Calculated properties

When mercuric selenide [P3_221] is calculated with rSCAN, the volume per atom is 28 Å³ per atom. Experimentally, HgSe (F-43m) has a volume of 27.98 Å³/atom (diffraction).
We ran GGA-PBE on HfMn6Sn6 [P6/mmm] and found that its magnetic moment per atom is 1.0 Bohr magnetons per atom.
When ScInO3 [P63/mmc] (at 1.5 GPa) is calculated with PET-OMat-S (machine-learned potential), the volume per atom is 13 Å³ per atom.
We ran GGA-PBE on ordered Cd0.5Zn0.5O [P-4m2] and found that its length of lattice vector a is 3.417 Å, its lattice constant c is 4.960 Å, its density is 6.013 g/cm³, its mean nearest-neighbour (NN) spacing is 2.066 Å, its shortest Cd–X distance (X in the first shell) is 2.217 Å and its maximum first-shell Cd–neighbour separation r_max is 2.217 Å.
We ran GGA-PBEsol on ZrN [P63/mmc] (-3% biaxial strain in the (0001) plane) and found that its length of lattice vector a is 3.070 Å, its lattice constant c is 5.533 Å, its density is 7.737 g/cm³, its mean nearest-neighbour (NN) spacing is 2.248 Å, its shortest Zr–X distance (X in the first shell) is 2.248 Å and its maximum first-shell Zr–neighbour separation r_max is 2.248 Å. Experimentally, unstrained ZrN (cubic, Fm-3m) has a density of 7.09 g/cm³ (298 K).
We ran revPBE on FeB-type TiSi [Pnma] (+2.25% biaxial strain in the (001) plane, other dimensions held) and found that its density of states N(E) averaged over approximately E_F ± 0.2 eV is 0.326 states/eV per atom.
We ran GGA-PBEsol on ZrGeSi2O8 [Imm2] and found that its electron band mass is 0.43 m0.
When ordered CdS0.5Se0.5 [P-6m2] is calculated with GGA-PBEsol, the lowest Γ-point phonon frequency excluding acoustic modes (imaginary reported as negative) is 60.57 1/cm.